Computed values

r2SCAN run on cubic silver orthomolybdate, on the r2SCAN+rVV10 structure (remark: of the electrons alone, at long wavelengths) finished: refractive index = 2.22, birefringence = 0.000
evGW0 run on rock-salt calcium monotelluride [Fm-3m], on the r2SCAN+rVV10 structure finished: theoretical band gap = 3.45 eV [observed: optical gap = 4.1 eV]
r²SCAN+U run on perovskite YTiO₃ [Pnma] (remark: without LO-TO splitting) finished: highest zone-center phonon frequency = 643 cm⁻¹ [observed: highest zone-centre phonon = 650 cm⁻¹ (single crystal, 80 K, polarized Raman scattering)]
r²SCANh run on Na₂Be₄(B₂O₅)(BO₃)₂ [P1] finished: formation energy = -2.72 eV per atom
BLYP run on lithium gallium diselenide [Pna2₁] finished: formation energy = -0.98 eV per atom
r²SCAN+D3 run on zinc-blende mercury(II) telluride finished: elastic constant C33 = 52.4 GPa, elastic constant C44 = 20.4 GPa, elastic constant C66 = 20.4 GPa [observed: C44 = 20.4 GPa (single crystal, 290 K)]
HSE06 run on Pb4V2O4(Se2O5)(SeO3)4 [Fdd2], on the r2SCAN structure finished: theoretical least direct gap = 3.61 eV
RPBE run on scheelite-type lead tungsten oxide finished: isotropic shear modulus = 17.0 GPa, isotropic Young's modulus = 46.2 GPa, isotropic Poisson's ratio = 0.359, elastic constant C11 = 81.8 GPa, elastic constant C12 = 49.2 GPa, elastic constant C13 = 40.9 GPa
r²SCANh run on bismuth selenide iodide [Pnma] finished: theoretical least direct gap = 2.38 eV [observed: BiSeI (Pnma): smallest direct gap = 1.39 eV (film, room-temperature photoluminescence peak)]
HSEsol run on cubic iron monogermanide finished: Debye temperature = 373 K [observed: Debye temperature = 390 K (cubic B20, single crystal, calorimetric, low-temperature specific heat)]
LAK run on minium (trilead tetraoxide) finished: lattice constant a = 9.026 Å, lattice constant c = 6.738 Å [observed: a = 8.82, c = 6.59 Å (minium)]
B3LYP run on NaGe₃P₃ [Pmc2₁], on the r2SCAN structure finished: theoretical band gap = 2.25 eV [observed: band gap = 2.06 eV (powder, diffuse reflectance)]
revPBE run on nichromite (nickel(II) chromite) finished: net magnetic moment = 0.57 μB per atom [observed: saturation moment per atom = 0.0471 μB (spinel)]
PBE run on chalcopyrite silver thioaluminate finished: formation energy = -0.76 eV per atom
PBE run on Pb₇Bi₄Se₁₃ [C2/m] finished: lattice constant a = 14.314 Å, lattice constant b = 4.281 Å, lattice constant c = 24.010 Å, cell angle β = 96.72 degrees [observed: a = 13.991, b = 4.262, c = 23.432 Å (300 K, on the paper's own axes)]
PBE+D3 run on spinel CdCr2O4 [Fd-3m] finished: lattice constant a = 8.620 Å [observed: a = 8.6 Å (H1_1 (spinel type), diffraction)]